triclinic BiB₂O₃F₃ (P1, triclinic) was studied in HSE06 hybrid DFT, where its volume equals 11.7 Å³/atom.
Within r2SCAN meta-GGA, orthorhombic KBaCu₂S₄ (Amm2, orthorhombic) is found to have a volume of 24.9 Å³/atom.
tetragonal Ca₄Ni₃Ge₁₂ (P4mm, tetragonal) was studied in r2SCAN meta-GGA, where its volume equals 18.8 Å³/atom.
Within r²SCAN+rVV10, monoclinic IrTaTe₄ (C2/m, monoclinic) is found to have a volume of 27.0 Å³/atom.
Within r2SCAN meta-GGA, tetragonal CaCuTeF (P4/nmm, tetragonal) is found to have a volume of 18.8 Å³/atom.
triclinic RbBa₂Nb₃O₁₀ (P1, triclinic) was studied in HSE06 hybrid DFT, where its volume equals 14.6 Å³/atom.
Within r2SCAN meta-GGA, triclinic CuMg₃Ni₃O₈ (P1̄, triclinic) is found to have a volume of 9.6 Å³/atom.
Within r2SCAN meta-GGA, orthorhombic Sc₂PtSn₂ (Immm, orthorhombic) is found to have a volume of 21.9 Å³/atom.
Within r2SCAN meta-GGA, triclinic Ca₃Ta₂O₈ (P1, triclinic) is found to have a volume of 12.8 Å³/atom.
rhombohedral Sc₂MnCo₄Al (R3̄m, rhombohedral) was studied in r2SCAN meta-GGA, where its volume equals 13.4 Å³/atom.
cubic Sc₈Rh₇ (Pm3̄m, cubic) was studied in DFT (PBE), where its volume equals 17.9 Å³/atom.
monoclinic CrB₂O₃F₂ (Cm, monoclinic) was studied in r²SCAN+rVV10, where its volume equals 9.6 Å³/atom.
Within r2SCAN meta-GGA, triclinic Na₇Cu₂Cl₁₁ (P1̄, triclinic) is found to have a volume of 24.2 Å³/atom.
monoclinic Li₃Si (P2/m, monoclinic) was studied in DFT (PBE), where its volume equals 14.5 Å³/atom.
Within HSE06 hybrid DFT, monoclinic YS₂ (P2₁/c, monoclinic) is found to have a volume of 20.0 Å³/atom.
Within HSE06 hybrid DFT, trigonal Cs₂ZrF₆ (P3̄m1, trigonal) is found to have a volume of 20.6 Å³/atom. In the lab, Cs2ZrF6 (P-3m1) shows a volume of 19.81 Å³/atom (diffraction).